ordered Cd₀.₂₅Zn₀.₇₅O (P4̄m2), +1% uniaxial strain along [001], other dimensions held | HSE06 | calculated E_g (direct) 1.801 eV | strain energy per atom 0.655 meV atom⁻¹ | σ (uniaxial, tension positive) 1.614 GPa [observed: Cd0.25Zn0.75O (alloy, P63mc): band gap = 2.46 eV (film, near-band-edge luminescence)]
Cs₂CdZnF₆ (Fm3̄m) | PET-MAD-S 1.6 (machine-learned potential) (remark: without LO-TO splitting) | top zone-centre optical mode 455 1/cm
Rh₂PtCuAl₄ (R3̄m) | PBEsol | bulk modulus K 189 GPa
MnBeZn₂O₄ (I4̄2m), on the lattice of MgBeZn2O4 | r2SCAN | min. optical phonon freq. at Γ (imag. as negative) 135.5 1/cm